Calculations on the (130) surface of Na2Ga2GeS6 (Fdd2) with r2SCAN+rVV10 (remark: perhaps lowered by a distortion) yield a surface formation energy of 0.7 J m⁻². Calculations on CdIn2Se4 (P-42m) with ensemble Monte Carlo (on r2SCAN's valleys corrected by HSE06) yield an electron v_avg from x = 0 to 50 nm under an applied field of 100 kV/cm of 2.96 10⁷ cm/s and an electron drift velocity v_d at E = 100 kV/cm of 0.80 10⁷ cm/s. Calculations on cubic perovskite BaNbO3 (Pm-3m) with r2SCAN, harmonic yield a minimum optical phonon frequency at q = 0 (r2SCAN, imaginary given as negative) of 136 cm⁻¹, a highest q = 0 phonon frequency from the analytic part of the r2SCAN dynamical matrix of 523 cm⁻¹, a r2SCAN frequency of the softest cell-doubling mode (imaginary shown as negative) of 92 cm⁻¹, a largest-magnitude imaginary frequency in the r2SCAN phonon spectrum (shown as negative, 0 if none) of 0 cm⁻¹, a r²SCAN maximum phonon frequency ω_max of 679 cm⁻¹ and a mean vibrational frequency from the r²SCAN functional of 308 cm⁻¹. With rev-vdW-DF2, we obtain for Nb3N2 (R-3c) an E_f of -1.1 eV per atom. Calculations on Mg2ZnO3 (P-3m1) with vdW-DF3-opt2 yield a net magnetization of 0.0 μB/atom. Calculations on the NbW4(001) surface (C2/m) with DFT (r2SCAN) yield an electron work function of 3.9 eV. With DFT (r2SCAN), we obtain for Sr4Ta2O9 (P-3c1) (remark: without LO-TO splitting) a top zone-centre optical mode of 755 cm⁻¹. With DFT (r2SCAN), we obtain for Cr5Se6S2 (C2/m) a net magnetization of 1.1 μB/atom. With optB88-vdW, we obtain for SnAsTe3 (R3m) a mass density of 6.27 g/cm^3, a decomposition energy (negative if stable) of 34 meV atom⁻¹ and a density of states at the Fermi energy of 0.57 per eV per atom. Calculations on the Sc5GeSe5(20-1) surface (C2/m) with r2SCAN+rVV10 yield a surface formation energy of 0.8 J m⁻². With a photodiode's simulation (drift-diffusion, with HSE06's gap and AMSET on r2SCAN's bands), we obtain for Zn3BeS4 (I-42m) (wavelength: 355, thickness: 2000, diameter: 50, bias: 3, gap: HSE06, bands: semilocal) a quantum efficiency η at λ = 355 nm of 0.00 % and a product of 3 dB bandwidth and QE of 0.00 GHz. Calculations on the double perovskite Ba2HoNbO6(110) surface with DFT (r2SCAN) yield a surface formation energy of 1.4 J m⁻². With hybrid DFT (HSE06), we obtain for ABW-type CsAlSiO4 an atomic volume of 17 A^3/atom. As measured, it has a volume of 16.22 Å³/atom (diffraction). Calculations on BaZn2O3 (Immm) with DFT (r2SCAN) yield a static dielectric constant of 24. Calculations on Ca3SnSe4 (R-3m) (temperature: 600, bands: hse06, carriers: electrons, doping: 19) with strained cells' levels (r2SCAN, without spin-orbit coupling) yield a deformation potential constant E_1 for electrons of 3.4 eV. Calculations on ordered HfGe0.25Si0.75 (P21/m) with DFT (r2SCAN) yield a compression modulus of 154 GPa. With DFT (r2SCAN), we obtain for Co5Si2B (I4/mcm) a mass density of 7.56 g/cm^3, a decomposition energy (negative if stable) of 27 meV atom⁻¹, a crystal binding energy relative to isolated atoms of 5.19 eV per atom and a density of states at the Fermi energy of 0.46 per eV per atom. With DFT (r2SCAN), we obtain for Fe5Co6Al (P-3m1) a photon-energy span of the hyperbolic band of 0.00 eV, a metric chroma (C*) of 2, a lightness index L* of 78.4, an a* value of 0.00, a b* value of 2 and a minimum ħω_p over polarizations of 4.94 eV. With r2SCAN+rVV10, we obtain for GaSnBi (Pnma) a photon-energy span of the hyperbolic band of 0.00 eV, a metric chroma (C*) of 1, a lightness index L* of 91.6, an a* value of 0.00, a b* value of 0.0 and a minimum ħω_p over polarizations of 4.63 eV. Calculations on BeGeN2 (Pna21) with Boltzmann equation in r2SCAN+U yield a relative contribution of phonon coherences to the lattice thermal conductivity at 300 K (BTE, r2SCAN+U) of 0.00 %, a κ_L,max/κ_L,min at 300 K from the r²SCAN+U phonon BTE of 1.06, a smallest principal value of the lattice thermal conductivity tensor at 300 K from the Boltzmann transport equation with r²SCAN+U of 65.23 W/(m·K), a mean phonon Γ/ω at 300 K (r2SCAN+U BTE) of 0.20 % and an average κ_lat (r2SCAN+U, 300 K) of 67.24 W/(m·K). With DFT (r2SCAN), we obtain for two-layer pseudowollastonite (CaSiO3) (C2/c) an E_f of -3.3 eV per atom. Measurements on CaSiO3 (C2/c) find a formation enthalpy of -1628 kJ/mol (298 K, Kubaschewski's thermochemical tables). Calculations on OsAl (Pm-3m) with DFT (r2SCAN) yield an E_f of -0.4 eV per atom. Experiment gives it a formation enthalpy of -77 kJ/mol, or -0.399 eV/atom (powder, direct synthesis calorimetry). With Boltzmann equation in the hybrid HSE06, with P's mass set to 70, we obtain for ordered GaSb0.5P0.5 (I-42d) (temperature: 300, mass of: P, mass: 70.0) a relative coherence contribution to the lattice thermal conductivity at 300 K (BTE, HSE06, mass of one element modified) of 1.00 %, a 4ph share of the total scattering rate of heat-carrying phonons at 300 K (HSE06 phonon BTE, mass substitution on one element) of 8.0 %, a 50% heat accumulation mean free path Λ_50 at 300 K from the Boltzmann transport equation (HSE06, mass substitution on one element) of 186.4 nm, a lattice thermal conductivity along the a axis at 300 K from the Boltzmann transport equation using HSE06, with the mass of one element altered of 23.44 W/(m·K), a lattice thermal conductivity along the b axis at 300 K from the Boltzmann transport equation in HSE06 with the atomic mass of one element changed of 23.44 W/(m·K) and a HSE06 phonon thermal conductivity in the c direction at 300 K from the Boltzmann transport equation with the mass of one atomic species changed of 21.54 W/(m·K). Calculations on the SnB4O7(100) surface (Pmn21) with DFT (r2SCAN) yield a surface formation energy of 0.7 J m⁻².